Calculated properties

## RuPdZnPb in P4mm, -1.6% biaxial strain in the (001) plane
PBE results
density of states within about 0.2 eV of the Fermi level: 0.489 states/eV per atom
mean Fermi velocity: 4.455 10⁵ m/s
mean in-plane stress, positive in tension: -1.331 GPa

## SSeTe₂Zn₄ in Cm
PBEsol results
calculated smallest direct gap: 0.386 eV

## Ni2GeSi in P21/m, at 6 GPa
RPBE results
density of states at the Fermi level: 0.250 states/eV per atom

## AlScYN<sub>3</sub> in Amm2, #38
HSE06 results
calculated band gap: 1.49 eV

## TaCa<sub>3</sub>CAs<sub>2</sub> in P-6m2, #187
MACE-MPA-0 (machine-learned potential) results
lowest optical phonon at the zone centre (negative if imaginary): 35.06 cm⁻¹

## ordered Hf<sub>0.25</sub>Ti<sub>0.75</sub>Si in Pm, #6, -4.5% biaxial strain in (001), no Poisson relaxation
PET-MAD-S 1.6 (machine-learned potential) results
energy relative to the unstrained cell: 75.34 meV/atom
mean in-plane stress, positive in tension: -19.42 GPa

## Mo<sub>3</sub>WS<sub>6</sub>Se<sub>2</sub> in Pm, #6, +0.5% axial strain in the [010] direction
GFN1-xTB (tight binding) results
remark: doubtful: it relaxed to a cell whose proportions differ from the given one's by over 8%
calculated smallest direct gap: 1.287 eV

## cubic perovskite strontium zirconate, biaxially strained by +1% in the (111) plane
PBE results
lattice constant a: 4.182 Å
density: 5.152 g/cm³
mean distance to the nearest neighbour: 2.261 Å
shortest distance from Sr to its first shell of neighbours: 2.939 Å
longest distance from Sr to its first shell of neighbours: 2.975 Å
strain normal to the (111) plane: -0.790 %
measured: unstrained SrZrO3 (cubic perovskite, Pm-3m): a = 4.154 Å; unstrained SrZrO3 (cubic, Pm-3m): density 5.48 g/cm³ (theoretical (X-ray) density)

## ordered Ta<sub>0.4</sub>Nb<sub>0.6</sub>P in P-6m2, #187
PET-MAD-S 1.6 (machine-learned potential) results
shear modulus (Hill average): 112.7 GPa
Young's modulus (Hill average): 276.6 GPa
elastic constant C11: 259.8 GPa
elastic constant C12: 93.39 GPa
elastic constant C13: 120.3 GPa
elastic constant C33: 359.8 GPa

## ordered Sn<sub>0.125</sub>Ge<sub>0.875</sub>Se in Cm, #8
rev-vdW-DF2 results
formation energy: -0.27 eV/atom

## ordered Cd<sub>0.5</sub>Hg<sub>0.5</sub>Te in R3m, #160
RPBE results
volume: 38.3 Å³/atom

## Ti<sub>2</sub>ZrPb<sub>3</sub>O<sub>9</sub> in Pmm2, #25, biaxially strained by +0.5% in the (001) plane
PBEsol results
volume: 13.3 Å³/atom

## Pd2ScHg in Fm-3m
SevenNet-l3i5 (machine-learned potential) results
remark: without LO-TO splitting
highest zone-center phonon frequency: 156 cm-1

## WC-type molybdenum phosphide, -1% axial strain in the [11-20] direction
PBE results
lowest optical phonon at the zone centre (negative if imaginary): 390.5 cm⁻¹

## AlNi<sub>3</sub>Fe<sub>3</sub>Sb in Amm2, #38, biaxially strained by -0.75% in the (001) plane
PBEsol results
net magnetic moment: 0.77 μB/atom

## copper chromium disulfide (CuCrS<sub>2</sub>) in R-3m, #166, -3% axial strain in the [0001] direction
PBEsol results
calculated band gap: 0.78 eV
measured: CuCrS2 (R3m): band gap 0.83 eV (nanostructure, UV-vis-NIR absorption)

## Al<sub>4</sub>ZnMgO<sub>8</sub> in F-43m, #216, biaxially strained by -0.75% in the (111) plane
rigid-ion Morse (force field) results
energy relative to the unstrained cell: 1.413 meV/atom
mean in-plane stress, positive in tension: -3.260 GPa

## InScN2 in R3m
WC results
hole mass (harmonic mean over directions): 0.942 m_e

## Na3Ni3CrO8 in R-3m
r2SCAN results
net magnetic moment: 0.33 μB/atom

## GaTi<sub>2</sub> in P6<sub>3</sub>/mmc, #194
PBEsol results
density: 5.870 g/cm³
mean distance to the nearest neighbour: 2.622 Å
lattice constant a: 4.479 Å
lattice constant c: 5.388 Å
mean distance from the Ti site to its first shell of neighbours: 2.841 Å
measured: a = 4.514 Å (B8_2 (Ni2In type))

## cubic tungsten trioxide, biaxially strained by +0.5% in the (001) plane
PET-OMAD-S (machine-learned potential) results
volume: 13.9 Å³/atom
measured: unstrained WO3 (P21/c): volume 13.22 Å³/atom (diffraction)

## BiSb<sub>5</sub>Se<sub>2</sub>Te<sub>7</sub>, sheet
HSE06 results
remark: doubtful
electron affinity: 4.48 eV

## MgHgZn2S4 in P3m1, +2.4% biaxial strain in the (0001) plane
PBE results
strain normal to the (0001) plane: -1.671 %

## antifluorite rubidium selenide
PBEsol results
melting point: 911.2 K
measured: melting point 733 °C, or 1006 K (antifluorite)

## bismuth niobate (BiNbO<sub>4</sub>) in P-4m2, #115
HSE06@PBE results
calculated band gap: 2.08 eV
measured: BiNbO4 (phase not stated): band gap 2.6 eV

## GeSi4C5 in R3m
PBEsol results
mean electron effective mass: 0.37 m_e

## GeHfO<sub>4</sub> in F-43m, #216
r2SCAN results
mean electron effective mass: 0.71 m_e

## MoTaSTe<sub>3</sub> in P3m1, #156, -1.2% axial strain in the [1-100] direction
rev-vdW-DF2 results
density of states within about 0.2 eV of the Fermi level: 0.616 states/eV per atom
energy relative to the unstrained cell: 1.445 meV/atom
uniaxial stress, positive in tension: -1.505 GPa

## Ga3TeS2, sheet, +3% uniaxial strain in its plane, at right angles to a shortest lattice vector
HSE06@PBE results
ionization energy: 6.01 eV

## A15 niobium-germanium
r2SCAN results
volume: 17.0 Å³/atom
measured: volume 17.25 Å³/atom (diffraction)

## SnO, sheet, +4% biaxial strain in its plane
PET-OMAD-S (machine-learned potential) results
energy relative to the unstrained cell: 25.46 meV/atom
mean in-plane stress, positive in tension: 2.618 N/m

## SrAg2Si2 in I4/mmm, at 2 GPa
PBEsol results
density of states within about 0.2 eV of the Fermi level: 0.289 states/eV per atom